First-principles data

Rb2TaSBr5 (I4mm)
functional: HSE06 hybrid DFT
energy of formation: -1.49 eV/atom

Y₂Zr₂BiSb (#65)
functional: GGA-PBEsol
energy of formation: -0.77 eV/atom

NaLi3Ta4O12 (Im-3)
functional: r2SCAN meta-GGA
energy of formation: -2.96 eV/atom

BaCaSn₂O₆ (#155)
functional: r2SCAN meta-GGA
energy of formation: -2.46 eV/atom

Ag6CdGa (P4/mmm)
functional: r2SCAN+SOC
energy of formation: -0.01 eV/atom

Y₂SiO₅ (#62)
functional: LAK
remark: doubtful: it includes the strain energy of another functional's geometry
energy of formation: -3.62 eV/atom
expt.: Y2SiO5 (C2/c): formation enthalpy -2868 kJ/mol (high-temperature drop solution calorimetry)

Cs₃RbS₂ (#115)
functional: DFT-LDA
energy of formation: -1.12 eV/atom

Zr₂Zn₃Ga (#69)
functional: MACE-MPA-0 (machine-learned potential)
energy of formation: -0.40 eV/atom

Cs₂MnF₄ (#139)
functional: HSE06 hybrid DFT
energy of formation: -2.88 eV/atom

WTa₂VC₃ (#160)
functional: optB88-vdW
remark: doubtful: it includes the strain energy of another functional's geometry
energy of formation: -0.49 eV/atom

Cu2Sc3AlO8 (R-3m)
functional: GGA-PBEsol
energy of formation: -2.52 eV/atom

Hf5Ga2Ge3 (R-3m)
functional: GGA-PBEsol
energy of formation: -0.44 eV/atom

Rb₂CdZnF₆ (#225)
functional: PET-MAD-S 1.6 (machine-learned potential)
energy of formation: -2.80 eV/atom

PbSn₂ZnS₄ (#10)
functional: GGA-PBEsol
energy of formation: -0.42 eV/atom

Nb₂V₂B₃ (#12)
functional: DFT-LDA
remark: doubtful: it includes the strain energy of another functional's geometry
energy of formation: -0.39 eV/atom

In₄Al₂SbAs₅ (#156)
functional: GAM
energy of formation: 0.06 eV/atom

Zn₂B₂SiO₇ (#113)
functional: r2SCAN meta-GGA
energy of formation: -2.33 eV/atom

Zr₄MoN₅ (#166)
functional: WC
remark: doubtful: it includes the strain energy of another functional's geometry
energy of formation: -1.61 eV/atom

Cu₂GeS₃ (#8)
functional: GGA-PBEsol
energy of formation: -0.30 eV/atom
expt.: Cu2GeS3 (Cc): formation enthalpy -226 kJ/mol, or -0.39 eV/atom (298 K, EMF)

In₂Ga₅Bi₇ (#160)
functional: r2SCAN meta-GGA
energy of formation: -0.03 eV/atom

PbZn2O3 (Immm)
functional: GGA-PBEsol
energy of formation: -1.24 eV/atom

Nb₅C₄N (#166)
functional: r2SCAN meta-GGA
energy of formation: -0.79 eV/atom

La₃Li₃Sb₄ (#220)
functional: PET-OMat-S (machine-learned potential)
energy of formation: -0.88 eV/atom

Zn₄TeSSe₂ (#1)
functional: PET-OMat-S (machine-learned potential)
energy of formation: -0.65 eV/atom